We ran DFT-r2SCAN on YAg2Zn5 in Immm and found that its plasma frequency ωp is 5.66 eV, its r.m.s. Fermi speed is 7.79 ×10⁵ m/s, its electrical resistivity times electron MFP is 12.7 ×10⁻¹⁶ Ω m², its smallest intraband plasma frequency is 4.68 eV, its largest principal value of ωp is 6.51 eV and its resistivity × MFP along the best axis is 10.1 ×10⁻¹⁶ Ω m².
When Ti3Pt2Si3 in Cmcm is calculated with DFT-r2SCAN, the interband imaginary permittivity ε″ at 0.5 eV is 49, the interband imaginary permittivity ε″ at 0.75 eV is 38, the interband imaginary permittivity ε″ at 1 eV is 32, the interband imaginary permittivity ε″ at 1.25 eV is 26, the interband imaginary permittivity ε″ at 1.5 eV is 25 and the interband imaginary permittivity ε″ at 2 eV is 20.
We ran r2SCAN+U shifted to the HSE06 gap on Cs2TlV3F12 in P-1 and found that its photon energy hν at the 1 per micron onset of direct absorption is 3.28 eV, its calculated optical absorption onset relative to Eg is 0.04 eV, its photon energy hν at the 10 per micron onset of direct absorption is 3.44 eV, its α_dir(589 nm) is 0.00 per μm and its ideal solar cell efficiency η (thickness L = 0.5 μm, direct absorption) is 1.8 %.
We ran DFT-HSE06 on C15H14O3 in Pc and found that its calculated energy gap is 3.03 eV.
We ran DFT-r2SCAN on SrCu3Ge in P4/nmm and found that its Sr 4d contribution to N(EF) in states per eV per Sr atom is 0.81, its Cu 3d contribution to N(EF) in states per eV per Cu atom is 0.072, its Ge 4s contribution to N(EF) in states per eV per Ge atom is 0.066 and its Ge 4p contribution to N(EF) in states per eV per Ge atom is 0.31.
When TaP4 in C2/c is calculated with DFT-r2SCAN, the E_form is -0.38 eV/atom.
When Be2TeSe in I-42d is calculated with DFT-r2SCAN, the EFG tensor eigenvalue Vzz for Be is -0.022 ×10²¹ V/m², the asymmetry parameter of the electric field gradient at Be is 0.52, the modulus of the beryllium nuclear quadrupole coupling e²Qq/h is 0.028 MHz, the highest NQR transition frequency for Be is 0.015 MHz, the EFG tensor eigenvalue Vzz for Te is -2.13 ×10²¹ V/m² and the asymmetry parameter of the electric field gradient at Te is 0.00.
In the lab, Ag15P4S16Cl3 (I-43d) shows a volume of 21.49 Å³/atom (diffraction). When Ag15P4S16Cl3 in I-43d is calculated with DFT-r2SCAN, the volume is 21.8 Å³/atom.
When CuSb2Xe2F16 in P21/c is calculated with DFT-HSE06, the largest unsigned sphere-projected magnetic moment among copper sites is 0.83 Bohr magnetons.
When Sc5Rh4Pd in P4/mmm is calculated with DFT-r2SCAN, the reflectance trough wavelength is 440 nm and the reflectivity at the dip wavelength is 27 %.
When Mg2Al2Te2S3 in P-3m1 is calculated with r2SCAN+rVV10 shifted to the HSE06 gap, the refractive index n (λ → ∞) is 2.39, the ε∞ is 5.72, the refractive index at 589 nm is 2.52, the birefringence in the long-wavelength limit is 0.056, the birefringence at 589 nm is 0.075 and the Vd is 15.
When In2CrPuO8 in Cmmm is calculated with DFT-r2SCAN, the electron effective mass me* along the c direction is 2.1 m0, the me* along a is 2.4 m0 and the electron effective mass along b is 5.1 m0.